Crystal; Space group; System; Functional; Remark; Average volume per atom [Å³/atom]; measured
ordered Hf0.5Ti0.5Ni3; P-6m2, hexagonal; -; r²SCAN+rVV10; -; 12; -
Cd4Zn3S5Te2; R3m, rhombohedral; -1% isotropic strain within the (0001) plane; Stillinger-Weber (force field); -; 24; -
CrB-type ScSi; Cmcm; -; DFT (r2SCAN); -; 18; -
magnesium germanium arsenide; I-42d, tetragonal; -; HSEsol; -; 24; -
In3AlSbP3; Pmm2, orthorhombic; -; MACE-MPA-0 (machine-learned potential); -; 27; -
silicon ditelluride; Ibam, orthorhombic; -; rev-vdW-DF2; -; 34; -
NiZnAl; P42/mmc, tetragonal; -; DFT (PBEsol); -; 15; -
MgAl2O4 spinel; Fd-3m; -; PET-OMat-S (machine-learned potential); -; 10; volume = 9.87 Å³/atom (diffraction)
NaAu2Cl3; I4/mmm; -; PET-OMat-S (machine-learned potential); doubtful: it relaxed to a cell whose proportions differ from the given one's by over 8%; 29; -
Li2InGaSe4; I-4, tetragonal; +3% axial strain in the [001] direction; PET-OMat-S (machine-learned potential); -; 26; -
Ta4Ni7Ir; C2/m; -; hybrid DFT (HSE06); -; 13; -
Sr4Ir4AlGaSi2; I4mm, tetragonal; -; HISS; -; 24; -
NbAu4; I4/m, tetragonal; -; TM; -; 17; -
Pd3Cu; I4/mmm, tetragonal; -; DFT (r2SCAN); -; 14; -
galena (PbS); Fm-3m; -; r²SCAN+rVV10; -; 26; volume = 26.06 Å³/atom (250 K, diffraction)
FrRbKNaOBr2; Imm2, orthorhombic; -; PET-MAD-S 1.6+D3(BJ) (machine-learned potential); -; 32; -